Simulation summary

Q: What does optB88-vdW give for SnGeSeTe [Pmn21]?
A: The conduction-band effective mass is 0.28 m₀.

Q: What does r²SCAN give for HfZr3S8 [I-42m]?
A: The volume per atom is 20.9 Å³/atom.

Task: estimate the GGA-PBEsol result for C15 CaPd2 [Fd-3m].
Answer: density of states within about 0.2 eV of the Fermi energy 0.571 states/eV per atom

Q: What does GGA-PBEsol give for Al2NP [P3m1] (fixed Ga2NP cell)?
A: The mean nearest-neighbour (NN) spacing is 2.069 Å and the average distance from the Al site to its first coordination shell is 2.154 Å.

Q: What does PBE+U give for CoBiVO5 [P-1]?
A: The volume per atom is 14.3 Å³/atom.

Q: What does GGA-PBEsol give for Si2GeO6 [C222] (ε_biax = +2.4% in the (100) plane, all other strains zero)?
A: The average in-plane normal stress (+ tensile, − compressive) is 5.740 GPa.

Q: What does r²SCAN+D3(BJ) give for Be4I5Br3 [P1] (under biaxial strain of -0.5% in the (001) plane)?
A: The longest Br bond length in the first coordination shell is 2.195 Å and the ε_zz (z normal to the (001) plane) is 0.346 %.

Task: estimate the GGA-PBE result for Hf3V2Se8Te2 [P3m1] (remark: doubtful: it includes the strain energy of another functional's geometry).
Answer: ΔH_f -0.93 eV/atom

Task: estimate the PET-OMat-S (machine-learned potential) result for Cu6S3SeTe2 [P3m1].
Answer: bulk modulus K 70 GPa

As measured, C (diamond, Fd-3m) has a bulk modulus of 443 GPa.
Q: What does MACE-MPA-0 (machine-learned potential) give for 4H diamond (C) [P63/mmc]?
A: The bulk modulus K is 392 GPa.

Task: estimate the GGA-PBE result for InGaAlSb3 [Imm2] (+4.5% [010]/[100] shear strain).
Answer: strain energy 3.548 meV atom⁻¹ and σ_shear 0.796 GPa

Task: estimate the optB88-vdW result for wurtzite LiI.
Answer: lowest Γ-point phonon frequency excluding acoustic modes (imaginary reported as negative) 30.58 1/cm

Task: estimate the GGA-PBEsol result for Al3As2Sb [Cm] (on the lattice of Ga3As2Sb) (remark: doubtful).
Answer: hole eff. mass (directional harmonic avg.) 0.382 m₀

Q: What does GGA-PBEsol give for Ga5P2As2Sb [Imm2]?
A: The lowest Γ-point phonon frequency excluding acoustic modes (imaginary reported as negative) is 49.24 1/cm.

Task: estimate the HSE06@PBE result for a sheet of HfSnS4.
Answer: E_vac − E_CBM 6.00 eV

Task: estimate the MACE-MPA-0 (machine-learned potential) result for PbScO3 [Pm-3m].
Answer: volume per atom 14.2 Å³/atom

Task: estimate the r²SCAN result for HfTi4S3Se7 [P3m1] (under biaxial strain of -2.4% in the (0001) plane).
Answer: density of states within about 0.4 eV of the Fermi energy 0.207 states/eV per atom

Task: estimate the GLLB-SC result for InGaAl2As3Sb [P21] (under 4.5 GPa).
Answer: calculated energy gap 1.67 eV

Task: estimate the PET-OMAD-S (machine-learned potential) result for PdGa2Si2 [P-3m1].
Answer: G_H 26.65 GPa, VRH Young's modulus 71.67 GPa, elastic constant C11 107.9 GPa, elastic constant C12 58.50 GPa, elastic constant C13 62.58 GPa and elastic constant C33 108.5 GPa

Q: What does GGA-PBE give for tetragonal BaTiO3 [P4mm]?
A: The lowest Γ-point phonon frequency excluding acoustic modes (imaginary reported as negative) is -129.8 1/cm.

Task: estimate the GGA-PBEsol result for Zr4HfO10 [R-3m].
Answer: calculated energy gap 3.35 eV

Task: estimate the PBE+D3(BJ) result for NbWMo2S8 [Pmm2].
Answer: calculated energy gap 0.00 eV

Task: estimate the GGA-PBE result for zircon LuVO4 (uniaxially strained by +1.5% along [001]).
Answer: lowest Γ-point phonon frequency excluding acoustic modes (imaginary reported as negative) 94.78 1/cm

Task: estimate the rigid-ion Morse (force field) result for Ba2SnTiO6 [P4/mmm] (uniaxially strained by +2% along [100]).
Answer: volume per atom 13.5 Å³/atom